DFT results

Calculations on YPtAs in P6<sub>3</sub>/mmc with DFT (r2SCAN) yield a volume of 20.2 Å³ per atom.
Calculations on Hf<sub>5</sub>Te in C2/m with DFT (r2SCAN) yield a volume of 22.1 Å³ per atom.
With r²SCAN+rVV10, we obtain for TaReSi in P-62m a volume of 14.6 Å³ per atom.
With DFT (r2SCAN), we obtain for TlAsO<sub>3</sub> in R-3 a volume of 16.8 Å³ per atom.
With r²SCAN+U, we obtain for pyroxene CaMnGe<sub>2</sub>O<sub>6</sub> a volume of 12.4 Å³ per atom.
With r²SCAN+rVV10, we obtain for Ag<sub>2</sub>HgSe<sub>2</sub> in C2/m a volume of 24.6 Å³ per atom.
Calculations on Hf<sub>3</sub>Te<sub>4</sub> in C2/m with DFT (LDA) yield a volume of 24.9 Å³ per atom.
Calculations on NiGeP in P2<sub>1</sub>/c with DFT (r2SCAN) yield a volume of 14.4 Å³ per atom.
Calculations on Zr<sub>4</sub>RhCu in P4/mmm with DFT (r2SCAN) yield a volume of 19.4 Å³ per atom.
With DFT (r2SCAN), we obtain for Ba7PbBi2O2 in I4/mmm a volume of 35.7 Å³ per atom.
With DFT (r2SCAN), we obtain for KNd(SO4)2 in C2/m a volume of 13.6 Å³ per atom. Experiment gives KNd(SO4)2 (P-1) a volume of 13.70 Å³/atom (diffraction).
Calculations on Ni<sub>2</sub>Ga<sub>2</sub>Ge in P-3m1 with DFT-PBEsol yield a volume of 13.6 Å³ per atom.
Calculations on LaCu in Pnma with DFT (r2SCAN) yield a volume of 24.6 Å³ per atom.
Calculations on BaCuO<sub>2</sub> (barium cuprate) in Cmcm with DFT (r2SCAN) yield a volume of 16.5 Å³ per atom.
Calculations on CsCl-type RhIn in Pm-3m with DFT (r2SCAN) yield a volume of 16.5 Å³ per atom. When it is measured, the volume is 16.32 Å³/atom (diffraction).
Calculations on HfCuGe in I4/mmm with DFT (r2SCAN) yield a volume of 15.8 Å³ per atom.
Calculations on AgZn<sub>2</sub>InTe<sub>4</sub> in I-42m with DFT (r2SCAN) yield a volume of 31.2 Å³ per atom.
With DFT (r2SCAN), we obtain for RbInMo<sub>6</sub>Se<sub>6</sub> in P-6 a volume of 23.7 Å³ per atom.
Calculations on Cd<sub>4</sub>ZnO<sub>5</sub> in I4/m with hybrid DFT (HSE06) yield a volume of 12.4 Å³ per atom.
Calculations on HfBi<sub>2</sub> in P-3m1 with r²SCAN+D4 yield a volume of 28.9 Å³ per atom.
Calculations on Zr<sub>6</sub>PdBi<sub>2</sub> in P-62m with DFT (r2SCAN) yield a volume of 22.8 Å³ per atom.
Calculations on Sc2Ru5AlSi2 in P4/mbm with DFT (r2SCAN) yield a volume of 14.8 Å³ per atom.
Calculations on Sr<sub>7</sub>Cu<sub>16</sub>ZnO<sub>24</sub> in Cm with r²SCAN+U yield a volume of 13.0 Å³ per atom.
Calculations on Ca<sub>2</sub>Pd<sub>5</sub>P<sub>2</sub> in P4/mmm with DFT (r2SCAN) yield a volume of 16.7 Å³ per atom.
With r²SCAN+rVV10, we obtain for Ag<sub>2</sub>HgGeSeS<sub>3</sub> in P1 a volume of 23.1 Å³ per atom.
With DFT (r2SCAN), we obtain for Na<sub>3</sub>AsSe<sub>3</sub> in P2<sub>1</sub>3 a volume of 25.2 Å³ per atom.
Calculations on Ag<sub>8</sub>V<sub>7</sub>ReF<sub>48</sub> in R-3 with DFT (r2SCAN) yield a volume of 14.1 Å³ per atom.
With r²SCAN+rVV10, we obtain for Cu<sub>2</sub>TcI<sub>6</sub> in R-3 a volume of 31.7 Å³ per atom.
Calculations on TaV2C in P4/nmm with DFT (r2SCAN) yield a volume of 12.6 Å³ per atom.
Calculations on LuTi2Ga4 in I4/mmm with DFT (r2SCAN) yield a volume of 17.2 Å³ per atom.
With r²SCAN+D4, we obtain for Sb2TeSe2 in R-3m a volume of 29.2 Å³ per atom. In the lab, Sb2TeSe2 (R3m) shows a volume of 28.79 Å³/atom (diffraction).
Calculations on Sr<sub>3</sub>Bi<sub>2</sub>O in Cmcm with DFT (r2SCAN) yield a volume of 31.1 Å³ per atom.